molybdenum diboride (space group P6₃/mmc) by PBEsol -> C33 888.9 GPa, C44 259.5 GPa, Poisson's ratio (Hill) 0.195, longitudinal wave velocity of the polycrystalline aggregate 9.342 km/s, transverse wave speed cT in a polycrystalline solid 5.751 km/s, Debye temperature (elastic) 895.4 K [measured: MoB2 (phase not stated): Debye temperature 534 K (calorimetric, low temperature, acoustic modes only convention, low-temperature heat capacity)]
TlLuS2 (space group R-3m) by PBEsol -> C33 99.91 GPa, C44 32.40 GPa, Poisson's ratio (Hill) 0.255, longitudinal wave velocity of the polycrystalline aggregate 3.530 km/s, transverse wave speed cT in a polycrystalline solid 2.024 km/s, Debye temperature (elastic) 232.0 K
rutile germania (space group P4₂/mnm), biaxial ε∥ = -0.5%, (001) plane by PBEsol -> C33 533.4 GPa, C44 146.1 GPa, total energy per atom referenced to zero strain 0.624 meV/atom, average in-plane stress (tensile positive) -1.851 GPa, Poisson's ratio (Hill) 0.263, longitudinal wave velocity of the polycrystalline aggregate 8.207 km/s [measured: unstrained GeO2 (P42/mnm): C44 161.5 GPa (single crystal, ultrasonics); unstrained GeO2 (rutile structure, P42/mnm): C33 599.4 GPa (298 K); unstrained GeO2 (rutile, P42/mnm): longitudinal speed of sound 8.56 km/s (293 K, Hill average of single-crystal elastic constants, ultrasonic pulse); unstrained GeO2 (tetragonal, P42/mnm): Poisson's ratio 0.26]
TiNb2Ru3 (space group P4/mmm) by PBEsol -> C33 324.1 GPa, C44 81.23 GPa, ħω_p (directional average) 5.297 eV, ħω_p,ab 5.396 eV, intraband plasma frequency ωp (E ∥ c) 5.094 eV, directionally averaged resistivity–mean free path product 7.642 10⁻¹⁶ Ω m²
Zr₃CN₂ (space group I4/mmm) by r²SCAN -> C33 508.1 GPa, C44 159.9 GPa, ħω_p (directional average) 6.503 eV, ħω_p,ab 7.170 eV, intraband plasma frequency ωp (E ∥ c) 4.905 eV, directionally averaged resistivity–mean free path product 10.51 10⁻¹⁶ Ω m²
AgAuSn (space group I4/mmm) by PBE -> C33 102.6 GPa, C44 24.26 GPa, Poisson's ratio (Hill) 0.397, longitudinal wave velocity of the polycrystalline aggregate 3.057 km/s, transverse wave speed cT in a polycrystalline solid 1.266 km/s, Debye temperature (elastic) 154.9 K
PbCdSe₂ (space group R3̄m) by PBEsol -> C33 86.50 GPa, C44 30.23 GPa, Poisson's ratio (Hill) 0.325, longitudinal wave velocity of the polycrystalline aggregate 3.486 km/s, transverse wave speed cT in a polycrystalline solid 1.774 km/s, Debye temperature (elastic) 201.7 K
NiCu₂Ag (space group P4/mmm) by PBEsol -> C33 193.1 GPa, C44 86.83 GPa, Poisson's ratio (Hill) 0.352, longitudinal wave velocity of the polycrystalline aggregate 4.899 km/s, transverse wave speed cT in a polycrystalline solid 2.341 km/s, Debye temperature (elastic) 338.6 K